CoH6C4O6 (P21/c): theory against experiment

Volume: calculated: r²SCAN+U+rVV10 8.71 Å³/atom; r²SCAN+rVV10 8.61 Å³/atom | lab: 9.70 Å³/atom (5 K, diffraction); 10.03 Å³/atom (293 K, diffraction)